Computed values

Task: estimate the DFT (LDA) result for ordered GeSe₀.₅S₀.₂₅Te₀.₂₅ in Cmmm.
Answer: frequency of the lowest Γ-point optical mode (negative values denote imaginary frequencies) -103.6 1/cm

Task: estimate the r2SCAN+D3(BJ) result for BiSAt in P2₁/m (+3% uniaxial strain parallel to [100]).
Answer: maximum distance from At to its first-shell neighbors 3.412 Å and mean transverse normal strain -0.695 %

Task: estimate the DFT-r2SCAN result for ordered CdAlSi₀.₅Ge₀.₅N₃ in P1.
Answer: heat of formation -0.8 eV atom⁻¹

Q: What does PET-OMAD-S (machine-learned potential) give for La₂Ag₂O₅ in C2/m?
A: The frequency of the lowest Γ-point optical mode (negative values denote imaginary frequencies) is 63.16 1/cm.

Q: What does r2SCAN+D3(BJ) give for MgV₂I₆ in C2/m?
A: The average volume per atom is 33 Å³/atom.

Q: What does DFT-HSE06 give for La₂BiSb in P4/mmm?
A: The average volume per atom is 36 Å³/atom.

Q: What does GFN1-xTB (tight binding) give for Ga4PAs2Sb in I-4?
A: The frequency of the lowest Γ-point optical mode (negative values denote imaginary frequencies) is 55.28 1/cm.

Task: estimate the DFT-PBEsol result for TiVPd2Si4 in P4/mmm.
Answer: frequency of the lowest Γ-point optical mode (negative values denote imaginary frequencies) 93.28 1/cm

Task: estimate the DFT-PBEsol result for Ti₆ZnTe₂ in P6̄2m.
Answer: frequency of the lowest Γ-point optical mode (negative values denote imaginary frequencies) 91.45 1/cm

Task: estimate the PET-OMAD-S (machine-learned potential) result for YBiO₂S in P3m1.
Answer: bulk modulus 111 GPa

Q: What does DFT-PBEsol give for CuAl2-type AgIn₂?
A: The average volume per atom is 22 Å³/atom.
Measurements on AgIn2 (I4/mcm) find a volume of 22.17 Å³/atom (diffraction).

Task: estimate the r2SCAN50 result for MgPb₂S₂Se in I4/mmm.
Answer: theoretical VBM–CBM gap 3.6 eV

Task: estimate the DFT-PBEsol result for MgAu3 in I4/mmm (on the lattice of TiAu3).
Answer: 300 K lattice-scattering resistivity in the basal plane 5.213 micro-ohm cm, c-axis electron-phonon resistivity at 300 K 4.485 micro-ohm cm, e-ph coupling constant 0.285 and electron mean free path at 300 K 18.46 nm

Q: What does DD-RSH-CAM give for 3R-ZnIn₂S₄ (under biaxial strain of +1.5% in the (0001) plane, other dimensions fixed)?
A: The theoretical VBM–CBM gap is 1.5 eV.
In experiments on unstrained ZnIn2S4 (R3m), the band gap is 2.99 eV (single crystal, 91 K, optical absorption).

Task: estimate the DFT-HSE06 result for Zr₂Pt₂GaSb in I4̄2d (at 1 gigapascals) (remark: without LO-TO splitting).
Answer: ω_max(Γ) 243 1/cm

Task: estimate the GW (G0W0@r2SCAN) result for ordered MgSe₀.₅Te₀.₅ in I4̄2d (+1.5% (100) biaxial strain).
Answer: theoretical direct band gap 3.938 eV

Q: What does HSEsol give for MoIr in P4/mmm?
A: The frequency of the lowest Γ-point optical mode (negative values denote imaginary frequencies) is 146.8 1/cm.

Q: What does rVV10 give for SnSe in Fmm2 (at 2 gigapascals)?
A: The a-axis length is 6.023 Å, the b lattice parameter is 12.48 Å, the unit-cell edge length c is 6.023 Å, the density ρ is 5.802 g/cm3, the mean nearest-neighbor separation is 2.774 Å and the shortest bond length from Se to its first coordination sphere is 2.774 Å.
Experiment gives SnSe (orthorhombic distorted rock salt, Pnma) at ambient pressure a density of 6.18 g/cm³ (300 K).

Task: estimate the PBEsol+SOC result for Mg4Sc4CoNi in Cmmm.
Answer: near-Fermi-level density of states (DOS, window half-width ≈ 0.4 eV) 0.713 states/eV per atom, maximum local spin moment 0.376 Bohr magnetons and largest orbital moment magnitude on any atom 0.025 Bohr magnetons

Q: What does DFT-PBEsol give for SrLaNO in R3m (remark: doubtful: it relaxed to a cell whose proportions differ from the given one's by over 8%)?
A: The average high-frequency dielectric constant is 6.124 and the long-wavelength refractive index n∞ averaged over polarisation directions is 2.475.

Q: What does DFT-PBEsol give for Ag₂GaBSSe₃ in P1 (-1% (001) biaxial strain)?
A: The frequency of the lowest Γ-point optical mode (negative values denote imaginary frequencies) is 36.23 1/cm.

Q: What does DFT-HSE06 give for LaNiGa₃ in I4mm?
A: The average volume per atom is 19 Å³/atom.

Task: estimate the r2SCAN+D4 result for ordered Cd₀.₄Hg₀.₄Zn₀.₂S in R3m.
Answer: me* 0.09 m₀

Task: estimate the optB86b-vdW result for ordered KGe₀.₅Sn₀.₅Bi in P3m1.
Answer: heat of formation -0.2 eV atom⁻¹

Task: estimate the PET-OMat-S+D3(BJ) (machine-learned potential) result for AlN in R3m.
Answer: average volume per atom 10 Å³/atom
When AlN (P63mc) is measured, the volume is 10.43 Å³/atom (diffraction).

Task: estimate the AM05 result for ordered Ga₂.₅Al₀.₅NP₂ in P3m1 (-0.8% (112̄0) biaxial strain).
Answer: theoretical VBM–CBM gap 0.0 eV

Task: estimate the DFT-r2SCAN result for AgPdAl₂ in Fm3̄m.
Answer: density ρ 7.418 g/cm3, mean nearest-neighbor separation 2.692 Å, a-axis length 6.216 Å and Ag-site bond length averaged over the 8 nearest neighbours 2.692 Å

Q: What does DFT-r2SCAN give for K2YO6Cl in Fm-3m?
A: The static dielectric constant ε0 is 23.

Task: estimate the DFT-PBEsol result for SrLaO4 in Cm (remark: doubtful: a missing or small moment may come from starting with too little spin, or none; without LO-TO splitting).
Answer: ω_max(Γ) 1022 1/cm

Task: estimate the M08-SO result for RbK2H2F in I4/mmm.
Answer: theoretical VBM–CBM gap 6.7 eV

Q: What does DFT-r2SCAN give for Cu2CdSnTe4 in I-42m (+1.6% uniaxial strain along [001], other dimensions held)?
A: The mean nearest-neighbor separation is 2.659 Å, the shortest bond length from Te to its first coordination sphere is 2.599 Å and the maximum distance from Te to its first-shell neighbors is 2.854 Å.

Task: estimate the DFT-r2SCAN result for RbBeCl₃ in Cmc2₁ (uniaxial [001] strain of +2.4%, laterally clamped).
Answer: frequency of the lowest Γ-point optical mode (negative values denote imaginary frequencies) 40.39 1/cm, average high-frequency dielectric constant 2.405 and long-wavelength refractive index n∞ averaged over polarisation directions 1.551